Compound & Space group & System & Method & Result & measured \\
\hline
hafnium nitride (Hf5N2) & C2/c & - & DFT-r2SCAN & bulk modulus B 174 GPa & - \\
palladium silicide (Pd3Si2) & P21/m & (001) surface & DFT-r2SCAN & surface energy 0.9 J/m2 & - \\
GeSeS & I212121 & (110) surface & DFT-r2SCAN & surface energy 0.4 J/m2 & - \\
ordered CaMg1.5Zn0.5P2 & P-3m1 & - & r2SCANh & calculated band-gap energy 1.9 eV & - \\
half-Heusler ScPtSb & - & - & AMSET without the carriers' screening of phonons (r2SCAN's bands fitted to HSE06's, with spin-orbit coupling) & ratio of POP to total scattering rate for holes in the pristine crystal at room temperature 93 %; AMSET p-type PF_best/PF_worst at room temperature and the optimal doping for the best axis 1.0; peak thermoelectric power factor (PF) for holes along the most favorable axis calculated with AMSET at room temperature 25.1 μW/(cm K²); p-type conductivity at p = 10¹⁹ cm⁻³ and 300 K (AMSET) 430 S/cm; hole drift mobility μ computed using AMSET at a carrier density of 10¹⁹ cm⁻³ and 300 K 269 cm²/(V s) & - \\
Zr3O3N2 & Cmcm & - & DFT-HSE06 & calculated direct band gap 4.24 eV; mass per unit volume 5.11 g cm⁻³; E_hull (compound itself excluded from the hull) -12 meV/atom & - \\
Ba3LaAlGeO8 & P21/m & - & DFT-r2SCAN & formation energy per atom -3.1 eV atom⁻¹ & - \\
Be2(NH3)B2N2F4 & P1 & carriers: holes & DFT-HSE06 & hole mass m_h along the lowest-mass direction with the HSE06 hybrid functional 0.63 m_e; assured valence-band density of states effective mass at the HSE06 level 2.60 m_e; HSE06 hole complexity factor 4.5; assured hole Fermi surface complexity factor (HSE06) 4.5; smallest HSE06 direct gap between the top two valence bands near the band edge 2.67 eV & - \\
cadmium beryllium telluride (CdBe2Te3) & Cc & - & r2SCAN+rVV10 & V/N 26 Å^3/atom & - \\
TlPb4LaSe6 & I41/amd & temperature: 600, bands: hse06, carriers: holes, doping: 19 & strained cells' stresses (r2SCAN+rVV10) & longitudinal modulus M passed to AMSET 78 GPa & - \\
Ag2MgGeO4 & I-4 & - & DFT-r2SCAN & mass per unit volume 5.70 g cm⁻³; E_hull (compound itself excluded from the hull) 42 meV/atom; atomisation energy per atom 4.32 eV atom⁻¹ & - \\
ordered W0.5Mo0.5S2 & P-6m2 & temperature: 300 & r2SCAN+rVV10 & largest principal value of the lattice thermal conductivity tensor at room temperature from r²SCAN with van der Waals interactions 142.8 W m-1 K-1; isotopically pure average lattice thermal conductivity at room temperature (r2SCAN, BTE) 121.50 W m-1 K-1; relative weight of four-phonon processes in the scattering of heat-conducting phonons at room temperature (r2SCAN Boltzmann transport) 3.3 %; Λ_50 at room temperature (phonon BTE, r2SCAN) 271.1 nm; lattice contribution to the thermal conductivity along a at room temperature (Boltzmann transport, r2SCAN functional) 142.82 W m-1 K-1; κ_L along b at room temperature (r2SCAN, phonon BTE) 142.82 W m-1 K-1 & - \\
ordered Ge0.75Si0.25O2 & P21/c & - & DFT-r2SCAN & E_hull (compound itself excluded from the hull) 50 meV/atom & - \\
HfS3 (hafnium trisulphide) & P21/m & - & r2SCAN+rVV10 & mass per unit volume 5.58 g cm⁻³; E_hull (compound itself excluded from the hull) -39 meV/atom; atomisation energy per atom 5.37 eV atom⁻¹ & density 5.7 g/cm³ \\
MgAgSb (magnesium silver antimonide) & I-4c2 & (310) surface & DFT-r2SCAN & surface energy 0.6 J/m2 & - \\
barium niobium oxide (Ba3NbO6) & P1 & - & r2SCAN, with HSE06's ε∞ & highest optical phonon frequency for q → 0 including the nonanalytic term 746 cm⁻¹ & - \\
Mn5TiO12 & Cmmm & - & DFT-HSE06 & calculated band-gap energy 1.8 eV & - \\
TmBO3 (thulium orthoborate) & P-62c & - & PBE0 & V/N 12 Å^3/atom & TmBO3 (P63/mcm): volume 10.88 Å³/atom (diffraction) \\
2H-MoSe2 & P63/mmc & - & a model fitted to full electron-phonon transport (PBEsol, on bands fitted to HSE06's) & peak directionally averaged thermoelectric power factor for holes, predicted by a model fit to full matrix elements 16 μW/(cm K²) & - \\
CaGeSBr & P-3m1 & - & r2SCAN with spin-orbit coupling & signed inversion gap at the r2SCAN level (positive if normal, negative if inverted) 0.14 eV & - \\
TiRuP & P-62m & (20-21) surface & r2SCAN+rVV10 & work function 4.3 eV & - \\
PbGeTe2 & R3m & - & DFT-HSE06 & calculated band-gap energy 1.0 eV & - \\
MgBeMn2Ga4Mo3O16 & P3m1 & (11-20) surface & DFT-r2SCAN & surface energy 1.4 J/m2 & - \\
Cr12O17S & P2/c & - & r2SCAN+U & formation energy per atom -2.2 eV atom⁻¹ & - \\